Computed values

TiNb3 (No. 225) by TPSS => V/N 17.6 Å3/atom
PtNiCu2Al4 (No. 47) by BEEF-vdW => V/N 13.5 Å3/atom
Bi2S2Te (No. 12), under uniaxial strain of -0.75% in the [100] direction by rev-vdW-DF2 => V/N 29.3 Å3/atom
W4Se5Te3 (P3m1), +3% uniaxial strain along [1-100] by r²SCAN+rVV10 => V/N 22.8 Å3/atom
Li4CuNI2 (No. 71) by DFT-PBEsol => V/N 19.4 Å3/atom
calcium pyroantimonate (No. 12) by DFT-HSE06 => V/N 16.2 Å3/atom [experiment: Ca2Sb2O7 (Fd-3m): volume 12.27 Å³/atom (diffraction)]
CaSnS2 (No. 123) by DFT (LDA) => V/N 22.6 Å3/atom
HfCuZn2 (No. 216) by rSCAN => V/N 14.9 Å3/atom
SnPtS4 (No. 164) by rev-vdW-DF2 => V/N 20.8 Å3/atom
Mg2Hg4Se3S3 (P1) by DFT-HSE06 => V/N 26.5 Å3/atom
La2Ag2Al (No. 71) by BEEF-vdW => V/N 26.3 Å3/atom
MgZn4HgO6 (C2) by BEEF-vdW => V/N 11.2 Å3/atom
Fe2Co (No. 164), (0001) in-plane biaxial strain of -3% by DFT-PBEsol => V/N 10.6 Å3/atom
Ga4AlP3As2 (Imm2) by AM05 => V/N 21.2 Å3/atom
palladium, under uniaxial strain of +1.2% in the [110] direction by MACE-MPA-0 (machine-learned potential) => V/N 15.6 Å3/atom [experiment: unstrained Pd (Fm-3m): volume 14.75 Å³/atom (diffraction)]
calcium dioxide (No. 71) by DFT-r2SCAN => V/N 12.8 Å3/atom